First-principles data

BiLaBaCl8 [C2, monoclinic], [010] axis strained uniaxially by -1% / HSE06@PBE / calculated Eg: 4.5 eV
HfSiC2 [P6_3mc, hexagonal] / HSE06@PBE / calculated Eg: 1.9 eV
BiLiH6 [R-3, rhombohedral] / DFT-PBEsol / calculated Eg: 0.0 eV
ThCr2Si2-type BaCo2As2 [I4/mmm], spins alternating (100) planes / DFT (LDA) / calculated Eg: 0.0 eV; vs experiment: BaCo2As2 (I4/mmm): band gap = 0 eV (metallic, no gap)
Au6STeCl2 [C2, monoclinic] / PBE+D3(BJ) / calculated Eg: 0.0 eV
TiSi2C3 [P3m1] / GW (G0W0 from PBE) / calculated Eg: 1.9 eV
rock salt SrTe [Fm-3m, cubic], [001] axis strained uniaxially by +2.4% / GW (G0W0 from PBE) / calculated Eg: 3.0 eV; vs experiment: unstrained SrTe (Fm-3m): smallest direct gap = 3.6 eV (optical spectroscopy)
ZrHfO4 [R-3m, rhombohedral] / DFT (LDA) / calculated Eg: 3.4 eV